Formula	Space group	System	Theory	Remark	Result	experiment
Ga<sub>2</sub>InSc<sub>2</sub>N<sub>5</sub>	R-3m, rhombohedral	+2.25% biaxial strain in the (0001) plane	DFT-PBE	-	E<sub>strained</sub> − E<sub>unstrained</sub> 14.86 meV/atom; mean biaxial stress (tension positive) 9.274 GPa	-
Mo<sub>2</sub>Ta<sub>3</sub>C<sub>5</sub>	Immm, orthorhombic	-	DFT-PBE	-	incompressibility 326 GPa	-
WO3	Pm-3m	-	DFT-PBE	-	cell length a 3.823 Å; mass density 6.892 g/cc; avg. NN distance r<sub>NN</sub> 1.911 Å; minimum distance from O to its nearest neighbors 1.911 Å; longest O bond length in the first coordination shell 1.911 Å	a = 3.772 Å (powder); WO3 (P21/c): density = 7.16 g/cm³ (crystalline, approximate)
Ni<sub>5</sub>Fe<sub>2</sub>Mn<sub>3</sub>	P4/mmm, tetragonal	-	DFT-PBE	-	density of states within about 0.2 eV of the Fermi energy 0.946 states/eV per atom; spin polarisation near the Fermi level -64.07 %; largest local magnetic moment (spin contribution) 3.470 Bohr magnetons	-
Bi<sub>2</sub>SnSe<sub>2</sub>Te<sub>2</sub>	-	freestanding sheet	DFT (r2SCAN)	doubtful	ionization potential (IP) 4.77 eV	-
Ni<sub>2</sub>GeSi	P2<sub>1</sub>/m, monoclinic	-	DFT (LDA)	doubtful: it includes the strain energy of another functional's geometry	enthalpy of formation -0.47 eV per atom	-
HfGeSi<sub>2</sub>O<sub>8</sub>	I-4m2, tetragonal	-	MACE-MPA-0 (machine-learned potential)	without LO-TO splitting	highest Γ-point phonon frequency 1053 cm^-1	-
ZnCd<sub>2</sub>MgTe<sub>4</sub>	Pm, monoclinic	at 3 GPa	DFT-PBEsol	-	theoretical E<sub>g</sub> (direct) 1.140 eV	-
AlGaO<sub>3</sub>	Pm-3m, cubic	on the lattice of InAlO3	DFT (LDA)	-	incompressibility 160 GPa	-
ZrTi3O8	P-4m2	+1.5% uniaxial strain along [110], other dimensions held	GFN1-xTB (tight binding)	-	theoretical band gap E<sub>g</sub> 1.61 eV	-
hexagonal CrSi<sub>2</sub>	-	+3% uniaxial strain along [0001]	DFT-PBEsol	-	theoretical E<sub>g</sub> (direct) 0.604 eV	unstrained CrSi2 (P6222): smallest direct gap = 0.67 eV (optical absorption)
Ta<sub>2</sub>O<sub>5</sub>	Pmm2, orthorhombic	-	HSEsol	-	theoretical band gap E<sub>g</sub> 3.45 eV	Ta2O5 (phase not stated): band gap = 3.9 eV
rutile SnO2	P42/mnm	+1.2% biaxial strain in the (110) plane	HSEsol	-	theoretical band gap E<sub>g</sub> 2.41 eV	unstrained SnO2 (rutile, P42/mnm): band gap = 3.5 eV
NbCrTe<sub>2</sub>O<sub>10</sub>	P4, tetragonal	-	DFT-PBEsol	doubtful	cell length a 6.743 Å	-
HfLaNO<sub>2</sub>	Pmma, orthorhombic	-	MS2	-	m<sub>e</sub>* 0.51 m_e	-
Bi<sub>2</sub>SbAsSe<sub>3</sub>Te<sub>3</sub>	-	freestanding sheet, +2% biaxial strain in its plane	DFT-PBEsol	doubtful	ionization potential (IP) 5.61 eV	-